Compound & Symmetry & lab value & Functional & Result \\
\hline
double perovskite Ba2CdO6W & - & - & DFT-r2SCAN & electrons per atom (filled shells, Ba 5p) 5.9; band centre from the valence band top (filled shells, Ba 5p) -10.79 eV; electrons per atom (filled shells, Cd 4d) 9.9; band centre from the valence band top (filled shells, Cd 4d) -6.23 eV; electrons per atom (filled shells, W 5d) 3.1; band centre from the valence band top (filled shells, W 5d) -3.95 eV \\
AgCuO8Se2 & P-1, No. 2 & - & r²SCAN+U & mean spins with what they induce (Ag) 1 μB; mean spins with what they induce (Cu) 1 μB \\
Hf2N6ScTi3 & C2/m, No. 12 & - & DFT-r2SCAN & width of hyperbolic range 0.00 eV; mean interband ε2 from 800 to 2500 nm 22 \\
AgInSr2 & P21/m, No. 11 & - & DFT-r2SCAN & absorption of a small sphere in water (400 to 700 nm) 38 μm²/μm³; absorption of a small sphere in water (700 to 1350 nm) 6.7 μm²/μm³ \\
AlGaNi2Rh4 & P4/mmm, No. 123 & - & DFT-r2SCAN & density 10 g/cm³ \\
In5Pd4Sr2 & Fmmm, No. 69 & - & DFT-r2SCAN & energy of formation -0.58 eV per atom \\
Mn3Sn2Se2 & R-3m & - & DFT-HSE06 & calculated band gap 0.00 eV \\
RbSmTe2 & R-3m & - & r²SCAN+rVV10 & mean Bader basin volume (Rb) 29.7 Å³; mean Bader basin volume (Sm) 20.3 Å³; mean Bader basin volume (Te) 50.9 Å³ \\
LaSb4ScY2 & P2/m, No. 10 & - & r²SCAN+rVV10 & energy of formation -1.32 eV per atom \\
Nb2IrSe6 & C2/m & - & r²SCAN+rVV10 & mean interband ε2 from 800 to 2500 nm 4.6 \\
Al3MnSr & Pm-3m, No. 221 & - & DFT-r2SCAN & plasma frequency 1.30 eV; rms Fermi velocity 4.18 ×10⁵ m/s; resistivity times mean free path 124 ×10⁻¹⁶ Ω m² \\
AgBa2Si3 & Fddd, No. 70 & volume = 26.30 Å³/atom (diffraction) & DFT-r2SCAN & volume 26.7 Å³ per atom \\
RbCrP2Se4S3 & C2 & - & r²SCAN+rVV10 shifted to the HSE06 gap & refractive index at long wavelengths 2.42; electronic permittivity 5.85; refractive index at 589 nm 2.62; birefringence at long wavelengths 0.165; birefringence at 589 nm 0.238; onset of direct absorption at 1 per μm 2.70 eV \\
Co(OH)F & R3m & - & DFT-HSE06 & calculated least direct gap 4.68 eV \\
K2Ge3Br8 & C2/m & - & r²SCAN+rVV10 & electrons per atom (filled shells, K 3p) 6.0; band centre from the valence band top (filled shells, K 3p) -12.68 eV; electrons per atom (filled shells, Ge 4s) 2.0; band centre from the valence band top (filled shells, Ge 4s) -5.94 eV; electrons per atom (filled shells, Ge 4p) 1.6; electrons per atom (filled shells, Br 4p) 5.4 \\
I3LaO9 & Cc, No. 9 & - & DFT-r2SCAN & nearest neighbours (I–O) 1.79 Å; nearest neighbours (La–O) 2.41 Å \\
CeH2O6P2 & P-3m1, No. 164 & - & r²SCAN+rVV10 shifted to the HSE06 gap & onset of direct absorption at 1 per μm 3.41 eV; calculated onset above band gap 0.17 eV; onset of direct absorption at 10 per μm 3.74 eV; direct absorption at 589 nm 0.00 per μm; efficiency of an ideal solar cell 0.5 μm thick by direct absorption 1.6 % \\
C13H14N4O4 & P-1 & - & r²SCAN+rVV10 & distance to the next valence band 0.25 eV \\
O6SrV2 & Pnma, No. 62 & - & DFT-r2SCAN & mean Bader basin volume (Sr) 16.1 Å³; mean Bader basin volume (V) 6.8 Å³; mean Bader basin volume (O) 13.8 Å³ \\
Ca2Ni3RhGe4 & P-4m2 & - & DFT-r2SCAN & mean Bader basin volume (Ca) 12.9 Å³; mean Bader basin volume (Ni) 15.2 Å³; mean Bader basin volume (Rh) 19.8 Å³; mean Bader basin volume (Ge) 18.1 Å³ \\
Ga2Pd5Pt & Pbam, No. 55 & - & DFT-r2SCAN & mean Bader basin volume (Pd) 15.3 Å³; mean Bader basin volume (Pt) 17.8 Å³; mean Bader basin volume (Ga) 11.6 Å³ \\
As4Cs2Mg3Si & C222, No. 21 & - & r²SCAN+rVV10 & band centre from the valence band top (filled shells, As 4p) -1.74 eV \\
Ca3La3Pt4 & Amm2, No. 38 & - & DFT-r2SCAN & states at the Fermi level per eV per atom of its element (Ca 3d) 0.49; states at the Fermi level per eV per atom of its element (La 5d) 0.99; states at the Fermi level per eV per atom of its element (La 4f) 0.11; states at the Fermi level per eV per atom of its element (Pt 5d) 0.13 \\
YScIn & I4mm & - & DFT-r2SCAN & mean spins with what they induce (Y) 0.71 μB; mean spins with what they induce (Sc) 0.78 μB \\
In3Mg2Sn3 & Pmmm, No. 47 & - & DFT-r2SCAN & field gradient Vzz (Mg) 0.57 ×10²¹ V/m²; field gradient's asymmetry (Mg) 0.08; quadrupole coupling size (Mg) 2.74 MHz; highest NQR line (Mg) 0.821 MHz \\
AlPaTc2 & P4/mmm, No. 123 & - & DFT-r2SCAN & nearest neighbours (Pa–Tc) 2.80 Å; nearest neighbours (Tc–Al) 2.80 Å \\
La2ScIr4As3 & P-4m2 & - & DFT-r2SCAN & electrons per atom (filled shells, La 5d) 2.2; band centre from the Fermi level (filled shells, La 5d) -3.04 eV; electrons per atom (filled shells, La 4f) 0.2; band centre from the Fermi level (filled shells, La 4f) -2.07 eV; electrons per atom (filled shells, Sc 3d) 1.9; band centre from the Fermi level (filled shells, Sc 3d) -2.76 eV \\
CuRu5V4 & P4/mmm, No. 123 & - & DFT-r2SCAN & mean Bader charge (V) 1.15 e; mean Bader charge (Ru) -0.91 e; mean Bader charge (Cu) -0.03 e \\
Al3Ir2NiY3 & P-62m, No. 189 & - & DFT-r2SCAN & field gradient Vzz (Al) 0.92 ×10²¹ V/m²; field gradient's asymmetry (Al) 0.94; quadrupole coupling size (Al) 3.27 MHz; highest NQR line (Al) 0.873 MHz \\
F4Zr & P21/c, No. 14 & F4Zr (C2/c): cohesive energy = 5.85 eV per atom (heats of formation), density = 4.5 g/cm³ & DFT-r2SCAN & energy above hull 0.0 meV/atom; cohesive energy 5.89 eV/atom; density 4.62 g/cm³ \\
SrIn & Pmma & - & DFT-r2SCAN & volume 33.0 Å³ per atom \\
Pd2ScZn10 & Fmmm, No. 69 & - & DFT-r2SCAN & energy of formation -0.28 eV per atom \\